{"formula": "SnGe2SiO8", "sg": "C2/m", "case": "-0.5% (001) biaxial strain", "xc": "PBEsol", "conduction-band effective mass [m0]": 0.26}
{"formula": "cubic perovskite lead metastannate", "xc": "GW (G0W0 from PBE)", "theoretical minimum vertical band gap [eV]": 3.229, "observed": "PbSnO3 (Fd-3m): band gap 2.8 eV (powder, UV-vis diffuse reflectance)"}
{"formula": "WTiAg2S6", "sg": "R3", "xc": "PBE", "directionally averaged hole effective mass (harmonic mean) [m0]": 0.882}
{"formula": "Sn2Ag3Au3", "sg": "Pm", "case": "+3% shear, axes [001] and [010]", "xc": "vdW-DF-C09", "remark": "doubtful", "density of states N(E) averaged over approximately E_F ± 0.2 eV [states/eV per atom]": 0.300}